hybrid DFT (HSE06) predicts that NbMn4Al (F-43m) (remark: without LO-TO splitting) has a highest optical phonon frequency at Γ of 408 cm^-1.
DFT (r2SCAN) gives alumina (P63/mmc) (at 4 GPa) a cell volume per atom of 8.9 Å³ per atom. In experiments on Al2O3 (R-3c) at ambient pressure, the volume is 8.47 Å³/atom (diffraction).